Hf₂CuAuGa₂ (#156) by DFT-r2SCAN → shear modulus 77.0 GPa, Young's modulus 196 GPa, Poisson ratio 0.27, density 12.2 g/cm³, hydrostatic bulk modulus 139 GPa, universal anisotropy index 0.22
ZnAl2Te3Se (P1) by r2SCAN+rVV10 → shear modulus 23.4 GPa, Young's modulus 58.6 GPa, Poisson ratio 0.25, density 4.79 g/cm³, hydrostatic bulk modulus 38.8 GPa, universal anisotropy index 0.93
MgFe₂Rh₄Al (#123) by DFT-r2SCAN → shear modulus 109 GPa, Young's modulus 275 GPa, Poisson ratio 0.27, density 8.79 g/cm³, hydrostatic bulk modulus 195 GPa, universal anisotropy index 0.07
Sr₃Ga₄Al₇ (#12) by DFT-r2SCAN → shear modulus 38.8 GPa, Young's modulus 94.9 GPa, Poisson ratio 0.22, density 4.11 g/cm³, hydrostatic bulk modulus 57.1 GPa, universal anisotropy index 0.22
KCdSb (#129) by r2SCAN+rVV10 → shear modulus 14.3 GPa, Young's modulus 36.5 GPa, Poisson ratio 0.28, density 4.82 g/cm³, hydrostatic bulk modulus 27.2 GPa, universal anisotropy index 0.62
Rh₅IrAl₆ (#65) by DFT-r2SCAN → shear modulus 114 GPa, Young's modulus 292 GPa, Poisson ratio 0.28, density 9.08 g/cm³, hydrostatic bulk modulus 221 GPa, universal anisotropy index 0.07
ThTc2 (P63/mmc) by DFT-r2SCAN → shear modulus 10.8 GPa, Young's modulus 31.7 GPa, Poisson ratio 0.47, density 12.3 g/cm³, hydrostatic bulk modulus 169 GPa, universal anisotropy index 12
AgGaGe₂O₆ (#15) by DFT-r2SCAN → shear modulus 23.5 GPa, Young's modulus 62.3 GPa, Poisson ratio 0.32, density 4.98 g/cm³, hydrostatic bulk modulus 50.1 GPa, universal anisotropy index 1.7
chalcopyrite silver indium ditelluride by r2SCAN+rVV10 → shear modulus 13.6 GPa, Young's modulus 37.1 GPa, Poisson ratio 0.36, density 5.93 g/cm³, hydrostatic bulk modulus 44.6 GPa, universal anisotropy index 0.97 [expt.: density 6.05 g/cm³ (chalcopyrite, 298 K), bulk modulus 34.01 GPa (powder)]
C28H26Mn2N4O10 (P-1) by r2SCAN+rVV10 → shear modulus 7.2 GPa, Young's modulus 19.5 GPa, Poisson ratio 0.35, density 1.74 g/cm³, hydrostatic bulk modulus 18.3 GPa, universal anisotropy index 5.5
MnCo₂As (#225) by DFT-r2SCAN → shear modulus 80.3 GPa, Young's modulus 212 GPa, Poisson ratio 0.32, density 8.72 g/cm³, hydrostatic bulk modulus 197 GPa, universal anisotropy index 0.22
MgTi₂MnIr₂Ga₂ (#115) by DFT-r2SCAN → shear modulus 55.5 GPa, Young's modulus 150 GPa, Poisson ratio 0.35, density 9.86 g/cm³, hydrostatic bulk modulus 169 GPa, universal anisotropy index 6.5
KNb₂PS₁₀ (#29) by r2SCAN+rVV10 → shear modulus 11.5 GPa, Young's modulus 29.6 GPa, Poisson ratio 0.29, density 2.95 g/cm³, hydrostatic bulk modulus 19.8 GPa, universal anisotropy index 3.0
Ti2PtGa (P4/mmm) by DFT-r2SCAN → shear modulus 55.1 GPa, Young's modulus 148 GPa, Poisson ratio 0.35, density 9.64 g/cm³, hydrostatic bulk modulus 160 GPa, universal anisotropy index 2.0
Ba₂Ni₃F₁₀ (#12) by r2SCAN+U → shear modulus 35.0 GPa, Young's modulus 91.8 GPa, Poisson ratio 0.31, density 5.31 g/cm³, hydrostatic bulk modulus 79.6 GPa, universal anisotropy index 0.31
Co₄Pt₅ (#139) by DFT-r2SCAN → shear modulus 97.0 GPa, Young's modulus 257 GPa, Poisson ratio 0.32, density 16.5 g/cm³, hydrostatic bulk modulus 242 GPa, universal anisotropy index 0.62
YZn₃ (#62) by DFT-r2SCAN → shear modulus 44.3 GPa, Young's modulus 112 GPa, Poisson ratio 0.27, density 6.56 g/cm³, hydrostatic bulk modulus 80.4 GPa, universal anisotropy index 0.45
Mn₂CrV₃(PO₄)₆ (#1) by r2SCAN+U → shear modulus 60.9 GPa, Young's modulus 160 GPa, Poisson ratio 0.31, density 3.37 g/cm³, hydrostatic bulk modulus 144 GPa, universal anisotropy index 0.11
BaFeRuP₂ (#119) by DFT-r2SCAN → shear modulus 43.8 GPa, Young's modulus 111 GPa, Poisson ratio 0.27, density 6.10 g/cm³, hydrostatic bulk modulus 80.8 GPa, universal anisotropy index 0.30
Hf₇TiO₁₆ (#2) by DFT-r2SCAN → shear modulus 97.0 GPa, Young's modulus 251 GPa, Poisson ratio 0.29, density 9.49 g/cm³, hydrostatic bulk modulus 192 GPa, universal anisotropy index 0.59
ZnCoTeO₆ (#163) by r2SCAN+U → shear modulus 64.5 GPa, Young's modulus 170 GPa, Poisson ratio 0.32, density 6.11 g/cm³, hydrostatic bulk modulus 146 GPa, universal anisotropy index 0.84
AgNiF₅ (#15) by r2SCAN+U → shear modulus 20.5 GPa, Young's modulus 53.0 GPa, Poisson ratio 0.29, density 4.71 g/cm³, hydrostatic bulk modulus 42.4 GPa, universal anisotropy index 12
Pr3Mn4Sn4 (Immm) by DFT-r2SCAN → shear modulus 45.5 GPa, Young's modulus 112 GPa, Poisson ratio 0.23, density 6.99 g/cm³, hydrostatic bulk modulus 68.6 GPa, universal anisotropy index 0.29
hilgardite-type Pb₂B₅O₉Br by DFT-r2SCAN → shear modulus 43.6 GPa, Young's modulus 109 GPa, Poisson ratio 0.25, density 5.30 g/cm³, hydrostatic bulk modulus 71.3 GPa, universal anisotropy index 1.1
Ca4Pd5P5 (Cmcm) by DFT-r2SCAN → shear modulus 41.9 GPa, Young's modulus 110 GPa, Poisson ratio 0.32, density 5.40 g/cm³, hydrostatic bulk modulus 95.2 GPa, universal anisotropy index 0.31
Ta4Co2N (Fd-3m) by DFT-r2SCAN → shear modulus 121 GPa, Young's modulus 314 GPa, Poisson ratio 0.30, density 14.7 g/cm³, hydrostatic bulk modulus 261 GPa, universal anisotropy index 0.02
WAl12 (Im-3) by DFT-r2SCAN → shear modulus 64.1 GPa, Young's modulus 157 GPa, Poisson ratio 0.23, density 3.93 g/cm³, hydrostatic bulk modulus 96.7 GPa, universal anisotropy index 0.00 [expt.: density 3.88 g/cm³ (cubic)]
RuRh₄Al₅ (#123) by DFT-r2SCAN → shear modulus 123 GPa, Young's modulus 311 GPa, Poisson ratio 0.26, density 8.15 g/cm³, hydrostatic bulk modulus 216 GPa, universal anisotropy index 0.01
Sn3Te2S (Immm) by r2SCAN+rVV10 → shear modulus 29.6 GPa, Young's modulus 74.0 GPa, Poisson ratio 0.25, density 6.11 g/cm³, hydrostatic bulk modulus 49.8 GPa, universal anisotropy index 2.6
V3Ir5 (Cmmm) by DFT-r2SCAN → shear modulus 177 GPa, Young's modulus 447 GPa, Poisson ratio 0.26, density 16.7 g/cm³, hydrostatic bulk modulus 311 GPa, universal anisotropy index 0.53
Hf₂Ti₄Al₃C₃ (#15) by DFT-r2SCAN → shear modulus 112 GPa, Young's modulus 266 GPa, Poisson ratio 0.19, density 6.35 g/cm³, hydrostatic bulk modulus 140 GPa, universal anisotropy index 0.13
Li₃AlAs₂ (#72) by DFT-r2SCAN → shear modulus 18.3 GPa, Young's modulus 47.0 GPa, Poisson ratio 0.28, density 3.07 g/cm³, hydrostatic bulk modulus 35.7 GPa, universal anisotropy index 2.6 [expt.: Li3AlAs2 (orthorhombic, Ibca): density 3.048 g/cm³ (calculated from lattice parameters, X-ray)]